First-principles data

TbC3O6H3 (R3m, No. 160); DFT-r2SCAN; average DOS within approximately ±0.4 eV of the Fermi level 0.214 states/eV per atom; spin polarization near the Fermi level -100 %; maximum atom-resolved spin moment 5.831 μ_B; vs lab value: ordered moment 8.86 μB (for Tb, 1.5 K, neutron powder diffraction in a 3 T field)
NiZnAs (F-43m, No. 216), Co_Ni defect, 1 of 8 replaced; HISS; average DOS within approximately ±0.4 eV of the Fermi level 0.332 states/eV per atom
V3Ir (Fm-3m, No. 225), Va_Ir^0 defect, 32-site supercell; r²SCAN-L; average DOS within approximately ±0.4 eV of the Fermi level 0.769 states/eV per atom
WSi7C8 (Pm, No. 6), Ge_C defect (site 2 of 8), 1 of 16 replaced; rVV10; average DOS within approximately ±0.4 eV of the Fermi level 0.175 states/eV per atom
Heusler TaCo2Al, Ir_Co defect, 1 of 16 replaced; DFT-r2SCAN; average DOS within approximately ±0.4 eV of the Fermi level 0.202 states/eV per atom; spin polarization near the Fermi level 98.53 %; total magnetic moment per cell 16 μ_B; maximum atom-resolved spin moment 1.254 μ_B
MnIr3 (I4/mmm, No. 139), B_i^0 defect, 32-site supercell; BEEF-vdW; average DOS within approximately ±0.4 eV of the Fermi level 0.924 states/eV per atom; spin polarization near the Fermi level -1.86 %; total magnetic moment per cell 1.024 μ_B; maximum atom-resolved spin moment 2.789 μ_B
ScTiO (P4/nmm); DFT-r2SCAN; average DOS within approximately ±0.4 eV of the Fermi level 0.776 states/eV per atom
Sn8Ge7Si (P1, No. 1), Pb_Sn defect (site 3 of 8), 1 of 16 replaced; vdW-DF-cx; average DOS within approximately ±0.4 eV of the Fermi level 0.143 states/eV per atom